Hf₂FeIr₉ (P4/mmm, #123) / r2SCAN / bulk modulus: 302 GPa
Bi₂MnInO₆ (P1, #1) / r2SCAN+U / bulk modulus: 90 GPa
C₁₃H₁₃AgN₂O₂S (P-1, #2) / r2SCAN+rVV10 / bulk modulus: 14 GPa
HfTiSi₂As₂ (P4mm, #99) / r2SCAN / bulk modulus: 132 GPa
TiNi6Ge (P4/mmm) / r2SCAN / bulk modulus: 214 GPa
SrMnGe (P4/nmm, #129) / r2SCAN+rVV10 / bulk modulus: 49 GPa
NiRuZnGa (Pmmm, #47) / r2SCAN / bulk modulus: 196 GPa
K₄SrU₃O₁₂ (Im-3m, #229) / r2SCAN / bulk modulus: 104 GPa
paramontroseite VO2 (Pnma) / r2SCAN+U / bulk modulus: 146 GPa; vs experimental value: VO2 (monoclinic M1, P21/c): bulk modulus = 194 GPa (single crystal, 300 K, single-crystal XRD equation of state)
HfTiMnIr (F-43m, #216) / r2SCAN / bulk modulus: 211 GPa
Sr₂Al₂SiO₇ (P2₁, #4) / r2SCAN / bulk modulus: 106 GPa
CaZrPd₂ (P4/mmm, #123) / r2SCAN / bulk modulus: 83 GPa